DFT results

PBE gives HfTaFe4 (#186) ((0001) plane strained biaxially by +0.75%) a calculated VBM–CBM gap of 0.00 eV. PBEsol gives a 2D slab of HfTe2 (remark: without LO-TO splitting) a highest-frequency Γ mode without LO–TO splitting of 184 cm⁻¹. AM05 predicts that RuCo (#10) has a net magnetization of 0.10 μ_B/atom. PBE gives CuPt-ordered CuGaS2 a volume of 19.7 Å³ per atom. Measurements on CuGaS2 (I-42d) find a volume of 18.75 Å³/atom (diffraction). SevenNet-0 (machine-learned potential) gives ordered Ge0.25Si0.75O2 (#12) ((001) plane strained biaxially by -0.8%) (remark: without LO-TO splitting) a highest-frequency Γ mode without LO–TO splitting of 922 cm⁻¹. BLYP+D3(BJ) gives Ga2Al2SbAs3 (#38) (+0.75% [010] uniaxial strain) a calculated VBM–CBM gap of 0.40 eV. PBE predicts that AuCo2Sn (#187) (ferromagnetic (10-10) planes stacked antiferromagnetically) has a density of states N(E) averaged over approximately EF ± 0.4 eV of 1.076 states/eV per atom and a max. atomic spin moment ms of 1.292 μ_B. PBE predicts that ZrMn2Fe4Al6 (Immm) has a volume of 13.9 Å³ per atom. PBE predicts that Cd2ZnS3 (#44) (at a pressure of 1.5 GPa) has a longest Zn–neighbour distance in the first coordination sphere of 2.377 angstrom and a volumetric change of -2.409 %. PBEsol predicts that Sn3Se2Te (#164) (remark: doubtful) has an elastic constant C44 of 51.61 GPa, a Poisson's ratio (Hill) of 0.251, an aggregate compressional wave velocity VP of 3.865 km s⁻¹, a transverse elastic wave velocity in the polycrystal of 2.229 km s⁻¹ and a Debye temperature derived from elastic moduli of 243.7 K. SevenNet-0 (machine-learned potential) gives Ni4Au5Sn3 (#156) (remark: doubtful: it relaxed to a cell whose proportions differ from the given one's by over 8%) an elastic constant C11 of 137.8 GPa, an elastic constant C12 of 136.3 GPa, an elastic constant C13 of 89.12 GPa, an elastic constant C33 of 72.97 GPa and an elastic constant C44 of 8.72 GPa. GFN1-xTB (tight binding) predicts that ordered In0.25Ga0.75P (#160) (-1.2% [1-100] uniaxial strain) has a strain-induced change in total energy of 1.006 meV/atom and an applied uniaxial stress (σ > 0 for tension) of -1.162 GPa. r²SCAN gives HfZrTi2Se8 (P422) (remark: doubtful: it includes the strain energy of another functional's geometry) an E_f of -1.09 eV atom⁻¹. PBE+D3(BJ) predicts that hexagonal GaTe has a volume of 29.9 Å³ per atom. Experiment gives GaTe (C2/m) a volume of 29.94 Å³/atom (diffraction). PBEsol predicts that Hf3Co3Ge2Si (P-6) has a density of states N(E) averaged over approximately EF ± 0.2 eV of 0.663 states/eV per atom, a spin polarization ratio near the Fermi energy of 0.59 % and a max. atomic spin moment ms of 0.094 μ_B. PET-OMat-S (machine-learned potential) gives NiCuAl2 (#123) an elastic constant C44 of 100.3 GPa, a Poisson's ratio (Hill) of 0.321, an aggregate compressional wave velocity VP of 6.030 km s⁻¹, a transverse elastic wave velocity in the polycrystal of 3.098 km s⁻¹ and a Debye temperature derived from elastic moduli of 444.1 K.